ordered Sn0.25Si0.75C (space group P3m1, trigonal), (11-20) face, 8.0 Å thick layer by DFT (PBEsol) → mean nearest-neighbor separation 1.868 Å, film thickness (nucleus to nucleus) 7.299 Å, shortest nearest-neighbor distance 1.748 Å
CoFe (space group Cmme), (010) surface, 4.0 Å film by DFT (PBE) → electron work function 4.8 eV
indium gallium aluminum nitride In2GaAl3N6 (space group P3m1, trigonal), phosphorus substitutional on nitrogen (site 4 of 6), site fraction 1/18 by r2SCAN+D3(BJ)-ATM (remark: doubtful: it includes the strain energy of another functional's geometry) → energy of substitution 2.8 eV
PdPtHgTe3 (space group C2/m) by PET-OMat-S (machine-learned potential) → G_VRH 18.42 GPa, VRH Young's modulus 49.22 GPa, ω_max(Γ) of the simulation cell 200.8 cm⁻¹, mixing enthalpy with respect to P-3m1 Pt2HgTe3 and P-3m1 Pd2HgTe3 0.153 meV per atom, νH 0.336, aggregate compressional wave velocity VP 2.787 km/s
strontium calcium zinc phosphide SrCaZn4P4 (space group C2/m, monoclinic), (010) face, 6.0 Å thick layer by PET-OMAD-S (machine-learned potential) → surface energy γ 0.8 J m-2
Rb2H4ZnCdO2I6 (space group P1, triclinic) by DFT (PBEsol) → me* 0.31 m_e
yttrium scandium oxide Y3ScO6 (space group R3, rhombohedral) by DFT-LDA → computed largest spacing between adjacent energy levels near the Fermi level 4.493 eV, computed HOMO-LUMO energy gap ΔEHL 4.493 eV
Ni2Ga3 (space group P-3m1), (0001) surface, 9.8 Å film by DFT (PBEsol) (remark: doubtful: it includes the strain energy of another functional's geometry) → surface energy γ 1.6 J m-2
B4 MgO, (11-20) face, 6.6 Å thick layer by DFT (PBEsol) → surface energy γ 1.5 J m-2; vs measured: MgO (Fm-3m): mean surface energy = 1 J/m² (298 K)
Mo3GeSi5 (space group Fmm2, orthorhombic), antimony substitutional on silicon (next to 3 Ge, 5 Mo and 2 Si), site fraction 1/15 by r2SCAN+SOC → electronic density of states near the Fermi level (within about 0.4 eV) 0.158 states/eV per atom
B4C2SeS, 2D slab by revTPSS (remark: doubtful) → ionization potential 4.2 eV
GeSe2 (space group Fdd2, orthorhombic) by DFT (PBE) → formation energy from the elements -0.3 eV per atom; vs measured: GeSe2 (P21/c): formation enthalpy = -102 kJ/mol (by combustion calorimetry in fluorine)
nevskite (BiSe) (space group P-3m1, trigonal), neutral antisite bismuth on the selenium sublattice (site 3 of 3), 36-atom host supercell, Bi-rich regime by SevenNet-0+D3(BJ) (machine-learned potential) → E_form 0.4 eV
ordered Ga0.5Al0.5N (space group P3m1, trigonal), (11-20) face, 7.9 Å thick layer by DFT (PBE) → ionization potential 5.7 eV
Re-Ni compound Re3Ni, (0001)-oriented film, slab thickness of about 9 Å by revPBE → electron work function 5.2 eV
GeSi2N4 (space group P21/m, monoclinic), (010) face, 4.4 Å thick layer by PBE+D3(BJ) (remark: doubtful: it includes the strain energy of another functional's geometry) → surface energy γ 2.8 J m-2
HgGeSe2 (space group Pmn21), (100) surface, 3.9 Å film by PW91 (remark: doubtful: it includes the strain energy of another functional's geometry) → surface energy γ 0.1 J m-2
Al2In4N3P3 (space group Cm, monoclinic) by DFT-LDA → electronic density of states near the Fermi level (within about 0.4 eV) 0.114 states/eV per atom
3C-AlN, selenium substitutional on nitrogen, site fraction 1/16 by PBE+D3(BJ) → computed HOMO-LUMO energy gap ΔEHL 0.000 eV
yttrium scandium aluminum nitride YSc4AlN6 (space group Cm, monoclinic) by MACE-MPA-0 (machine-learned potential) → bulk elastic modulus 169 GPa
ordered Al0.5In0.5N (space group Pmc21, orthorhombic) by PET-OMat-S (machine-learned potential) → mixing enthalpy with respect to P63mc AlN and P63mc InN 41.90 meV per atom
indium gallium aluminum oxide InGa2AlO6 (space group R3, rhombohedral) by MACE-MPA-0 (machine-learned potential) → bulk elastic modulus 186 GPa
β-Y2Si2O7 (space group C2/m, monoclinic), (110) face, 5.4 Å thick layer by SevenNet-0 (machine-learned potential) → surface energy γ 1.1 J m-2
lead cadmium telluride PbCdTe2 (space group R-3m, rhombohedral), (11-20) face, 4.4 Å thick layer by DFT (PBE) → computed band gap Eg 1.0 eV